{"formula": "Al1 Ga2 P3", "sg": "I4̄m2, tetragonal", "case": "-0.75% biaxial strain in the (001) plane", "xc": "PBE+D4", "calculated band gap [eV]": 1.57}
{"formula": "Ge1 O8 Si3", "sg": "C2, monoclinic", "xc": "optB88-vdW", "calculated band gap [eV]": 4.77}
{"formula": "2H-copper indium oxide", "sg": "P6₃/mmc, hexagonal", "case": "-1.2% biaxial strain in the (0001) plane", "xc": "GW (G₀W₀@PBE)", "calculated band gap [eV]": 1.54}
{"formula": "Mo1 Ru1", "sg": "P6̄m2, hexagonal", "case": "-1% uniaxial strain along [11-20]", "xc": "DFT (LDA)", "calculated band gap [eV]": 0.00, "measured": "unstrained Mo0.5Ru0.5 (alloy): band gap 0 eV (a metal, no gap)"}
{"formula": "Mg1 O2 Zn1", "sg": "R3̄m, rhombohedral", "case": "-2.4% biaxial strain in the (0001) plane", "xc": "DFT (LDA)", "calculated band gap [eV]": 2.77, "measured": "Mg1 O2 Zn1 (alloy, P63mc): band gap 4.5 eV (film)"}
{"formula": "Pd5 Sr1", "sg": "P6/mmm, hexagonal", "xc": "DFT (r2SCAN)", "calculated band gap [eV]": 0.00}
{"formula": "Ba3 O9 Ti2 Zr1", "sg": "P4/mmm, tetragonal", "case": "-1.5% biaxial strain in the (100) plane", "xc": "DFT (PBEsol)", "calculated band gap [eV]": 1.81}
{"formula": "Ti2SiGe", "sg": "Pmma", "case": "+1% biaxial strain in the (010) plane", "xc": "SCAN", "calculated band gap [eV]": 0.00}
{"formula": "Co3 Ni1 Si8", "sg": "R3̄m, rhombohedral", "case": "-3% uniaxial strain along [1-100], other dimensions held", "xc": "DFT (LDA)", "calculated band gap [eV]": 0.00}
{"formula": "Hf1 O6 Sr2 Zr1", "sg": "P4/mmm, tetragonal", "xc": "DFT (PBE)", "calculated band gap [eV]": 3.48}
{"formula": "orthorhombic potassium niobate", "case": "+2% biaxial strain in the (100) plane", "xc": "GW (G₀W₀@LDA)", "calculated band gap [eV]": 3.83}
{"formula": "Sc2AgTiN4", "sg": "P-6m2", "xc": "DFT (LDA)", "calculated band gap [eV]": 0.00}